Computed values

Crystal	Space group	Case	experimental value	Theory	Remark	Result
intermetallic La3Cu2Zn7	#12	(100) surface, 4.4 Å film	-	MACE-MPA-0 (machine-learned potential)	-	surface formation energy 0.9 J/m^2
Sc4PTeS2	#74	-	-	PET-MAD-S 1.6 (machine-learned potential)	-	VRH shear modulus G 49.77 GPa; VRH-averaged elastic modulus E 125.2 GPa; largest normal-mode wavenumber at the simulation cell's Brillouin-zone center 349.2 cm⁻¹; polycrystalline Poisson's ratio ν (Hill average) 0.258; longitudinal sound velocity vl (polycrystalline) 6.065 km s⁻¹; polycrystalline transverse sound velocity 3.466 km s⁻¹
MoP2	Cmc21	N substituting for P (5-fold site), 1 in 24	-	HSE06	-	mean density of states in a window of roughly ±0.4 eV centred on EF 0.129 states/eV per atom
intermetallic TaTiWMo5	#131	-	-	EAM (force field)	-	atomic volume 16 Å³ per atom
ZrTiTe3 (zirconium titanium telluride)	#11	(010) surface, 9.5 Å film	-	PBEsol	-	work function Φ 4.5 eV
Al2Ga4NP3As2	#6	-	-	mTASK	-	electron effective mass m* 0.13 m0
Mg2Pd5PtB (magnesium palladium platinum boride)	#107	-	-	PBEsol	-	atomic volume 14 Å³ per atom
intermetallic BaCa2Au2	#139	(100) surface, 7.2 Å film	-	r2SCAN	-	mean density of states in a window of roughly ±0.2 eV centred on EF 0.666 states/eV per atom
MgO	P63mc	(11-20) surface, 4.9 Å film	MgO (Fm-3m): mean surface energy 1 J/m² (298 K)	HSE06	-	surface formation energy 1.4 J/m^2
ordered Sn0.2Ge0.8	#88	-	-	r2SCAN	-	a-axis lattice constant 9.252 Å; c 5.865 Å; mass per unit volume 5.415 g/cm³; ⟨dNN⟩ 2.500 Å; d_min (non-H atoms only) 2.464 Å
lutetium orthovanadate	#13	(001) surface, 5.1 Å film	bulk LuVO4 (I41/amd): band gap 3.79 eV (normal-incidence reflectance maximum)	HSE06	-	calculated minimum direct energy gap 4.589 eV
CdGaSbSe	#160	S dopant on a Sb site, 1 in 13	-	SOGGA11	doubtful	ΔE_sub 0.2 eV
Cs2N3Cl	P4/mbm	-	-	PBEsol	doubtful	hole effective mass mh* harmonically averaged over directions 2.640 m0
NbPtGe (niobium platinum germanide)	#62	(010) surface, 9.8 Å film	-	rev-vdW-DF2	doubtful: it includes the strain energy of another functional's geometry	surface formation energy 2.1 J/m^2
Hf2Zr2CN3	#156	Sn dopant on a Zr site (next to 6 N), 1 in 8	-	PBEsol	-	ΔE_sub 6.3 eV
intermetallic Fe2Co2Al	#166	(0001) surface, 12.3 Å film	-	PBEsol	-	magnetic moment per atom 1.5 μ_B/atom